DFT results

Na₉NbO₁₆Sm₆ (P2) / HSE06 / density ρ 5.40 g/cm3
Cl₃CsMo (C2/c) / r²SCAN+U+rVV10 / maximum local moment m_max 2.74 μ_B / μ_0M 0.00 T / energy gain of the FM state over the most stable alternative spin configuration -89.8 meV per magnetic atom
perovskite O₃TiY (Pnma), transition: Curie / r²SCAN+U+rVV10 fit to orders / Curie temperature T_C in the mean-field approximation (energy-mapping method) 77 K / Weiss temperature θ from a fit to spin-configuration energies 77 K / width of the magnon spectrum from mapping the energies of magnetic orders onto a spin model 76 meV / spin-wave stiffness D from energy mapping 99 meV Å² [lab value: Curie-Weiss temperature 33 K (magnetic susceptibility)]
F₃FeHg (C2/m) / r²SCAN+U / net magnetization 0.00 μ_B/atom
Ca₂HfSe₄ (I4̄2d) / r²SCAN / E_f -1.78 eV per atom
F₆Pb₂Sr (P6̄2m) / HSE06 / volume per atom 15.4 Å³ per atom
Co(OH)₂ (cobalt(II) hydroxide) (P2₁2₁2₁) / r²SCAN / calculated VBM–CBM gap 1.90 eV
NbIBr3 (C2) / DD-r²SCANH with spin-orbit coupling / E_g^dir − E_g (DD-r2SCANH) 0.01 eV
Cd₇Cl₄Hg₃S₈ (Cm) / r²SCAN+rVV10 / E_f -0.74 eV per atom
CMn₃Pt (Pm3̄m) / r²SCAN / density ρ 9.69 g/cm3 / atomization energy per atom 4.94 eV per atom / density of states at the Fermi level 0.382 per eV per atom
Pb₂(OH)Cl₃·4H₂O (P1), spin-unpolarized / r²SCAN+rVV10 / volume per atom 13.6 Å³ per atom
AuCuF₅ (C2/c) / GGA-PBE / net magnetization 0.00 μ_B/atom
LaP (lanthanum phosphide) (P6₃/mmc) / GGA-PBE / calculated VBM–CBM gap 0.00 eV
Na3Al3P4 (P-43m) / r²SCANh / calculated VBM–CBM gap 1.38 eV
Hg₁₃Li₂Mn₂O₃ (Cm) / r²SCAN / E_f -0.66 eV per atom
LaPO4 (P6222) / PET-MAD, quasi-harmonic to first order (on a structure that the potential relaxed and DFT didn't) / MLIP-predicted CLTE at T = 300 K, averaged over the three axes 3.8 ppm/K / mean linear thermal expansion coefficient from 300 to 1000 K predicted by a machine-learning potential 4.8 ppm/K / MLIP-predicted mode-averaged Gruneisen parameter at T = 300 K 0.58 / a-axis CTE at 300 K (MLIP) 1.8 ppm/K / linear thermal expansion coefficient along the b axis at 300 K from a machine-learned potential 1.8 ppm/K / axial thermal expansivity (1/c)(dc/dT) at 300 K from an ML potential 7.7 ppm/K [lab value: LaPO4 (P21/c): linear thermal expansion coefficient 10 10⁻⁶/K (polycrystal, 293 to 1273 K); LaPO4 (monazite, P21/c): linear thermal expansion coefficient 10.5 10⁻⁶/K]